Calculated properties

cubic Au6Pd7Ca4 (Im-3m) was studied in DFT (r2SCAN), where its interband ε2 (3 eV) equals 11 and its interband ε2 (5 eV) equals 5.4.

orthorhombic Rb4OICl (Cmcm) was studied in r²SCAN + spin-orbit coupling, where its valence spin splitting equals 0.00 meV, its valence spin splitting coefficient α equals 0.00 eV Å, its conduction spin splitting equals 0.00 meV and its conduction spin splitting coefficient α equals 0.00 eV Å.

Within hybrid DFT (HSE06), trigonal UPaBaO6 (P-31c) is found to have a theoretical least direct gap of 3.58 eV.

Within DFT (r2SCAN), cubic BiNi6La12 (Im-3) is found to have a reflectance (450 nm) of 50 %, a reflectance (550 nm) of 52 %, a reflectance (633 nm) of 54 % and a reflectance (650 nm) of 54 %.

Within r²SCAN+U+rVV10, RbMgTiBr6 (C2/c) is found to have an other spins edge below the valence band top of 1.14 eV and an other spins edge above the conduction band bottom of 0.67 eV.

Within r²SCAN+U, WP2O7 (Pa-3) is found to have an electron density of states mass of 2.9 m_e, an effective density of conduction states at 300 K of 1.3e+20 per cm³, a distance to the next conduction band of its spin of 0.11 eV, a hole mass of 4.8 m_e, a hole density of states mass of 9.2 m_e and an effective density of valence states at 300 K of 7.1e+20 per cm³.

Within r²SCAN+U+rVV10, MnO2 (R-3m) is found to have a hole mass (in the ab plane) of 2.3 m_e and a hole mass (along c) of 4.1 m_e.

monoclinic TiGeSe6 (C2/m) was studied in r²SCAN+rVV10, where its electron density of states mass equals 0.32 m_e, its effective density of conduction states at 300 K equals 4.5e+18 per cm³, its distance to the next conduction band equals 0.28 eV, its hole mass equals 0.78 m_e, its hole density of states mass equals 1.7 m_e and its effective density of valence states at 300 K equals 5.6e+19 per cm³.

tetragonal CuIrCa2 (P4/mmm) was studied in DFT (r2SCAN), where its resistivity times mean free path along worst axis equals 21.1 ×10⁻¹⁶ Ω m².

Within r²SCAN+rVV10, K2C6O4Br2·2H2O (P21/c) is found to have a volume of 12.9 Å³/atom. As measured, K2C6O4Br2·2H2O (P21/c) has a volume of 13.57 Å³/atom (293 K, diffraction).

monoclinic C9H14N4O4 (P21) was studied in r²SCAN + spin-orbit coupling, where its valence spin splitting equals 4 meV and its conduction spin splitting equals 0.00 meV.

Within DFT (r2SCAN), pyrostilpnite (Ag3SbS3) is found to have a gap slope with pressure of -112 meV/GPa, a theoretical gap slope with log volume of 3.27 eV, a theoretical least direct gap slope with log volume of 2.48 eV and a hydrostatic bulk modulus of 29.1 GPa.